[r2SCAN meta-GGA] trigonal sodium zirconium titanium selenide NaZr2TiSe6 (P-31m, no. 162): bulk modulus B = 27 GPa
[r²SCAN+rVV10] triclinic Cu2SeO6 (P-1, no. 2): volumetric mass density = 4.45 g cm⁻³, ΔE vs. competing phases = 48 meV atom⁻¹, cohesive energy (E_coh) = 3.75 eV per atom
[r2SCAN meta-GGA] monoclinic Ti2CrFe2Ga intermetallic (C2/m, no. 12): formation energy = -0.16 eV per atom
[r2SCAN meta-GGA] orthorhombic indium titanium nitride InTi3N3 (Pmmm, no. 47): magnetization M = 0.00 μB per atom
[r2SCAN meta-GGA] V5Fe10Ga4Si (I4/m), (112) surface: surface formation energy = 2.56 J m-2
[PBEsol+DMFT at 600 K, paramagnetic] hexagonal yttrium manganite (P63cm, no. 185), double counting: following, bands: pbesol, kelvin: 600: Eg (DMFT, paramagnetic) = 1.4 eV, largest screened local moment along one axis from paramagnetic DMFT = 3.91 Bohr magnetons, maximum root-mean-square z component of the instantaneous local moment in DMFT = 3.99 Bohr magnetons; vs lab value: YMnO3 (P63cm): optical gap = 1.35 eV (powder, absorption edge)
[r2SCAN meta-GGA] orthorhombic Nb2V5Cu3 intermetallic (Pmma, no. 51): max. atomic moment = 1.50 Bohr magnetons, spontaneous magnetization = 0.00 T, spin polarization ratio at the Fermi energy (absolute value) = 0.00 %
[r2SCAN meta-GGA] NiS (Fm-3m), (331) surface: workfunction = 5.54 eV
[r2SCAN meta-GGA] orthorhombic Co2Ni intermetallic (Pnma, no. 62): cell volume per atom = 10.6 Å3/atom
[r²SCAN+rVV10] hexagonal Ni3GeS5 (P63mc, no. 186): magnetization M = 0.00 μB per atom
[r2SCAN meta-GGA] AuTaO4 (C2/c): cell volume per atom = 16.8 Å3/atom
[r²SCAN+rVV10] orthorhombic BiSbS3 (Pnma, no. 62), non-spin-polarized: volumetric mass density = 5.68 g cm⁻³, cohesive energy (E_coh) = 3.30 eV per atom
[r2SCAN meta-GGA] hexagonal tantalum carbide Ta5C3 (P63/mmc, no. 194): cell volume per atom = 13.3 Å3/atom
[r²SCAN+DMFT at 600 K] monoclinic VB2O4 (P21, no. 4), double counting: following, bands: r2scan, kelvin: 600: magnetic-ion contribution to the states at the poorer edge of the DMFT gap (0 if there is no gap or a wide band sets it) = 90 %
[r²SCAN+rVV10] monoclinic sodium lanthanum bismuth selenide Na3LaBi2Se6 (C2/m, no. 12): calculated band-gap energy = 2.31 eV
[r2SCAN meta-GGA] cubic Cr3CoNiGeC (F-43m, no. 216): cell volume per atom = 11.3 Å3/atom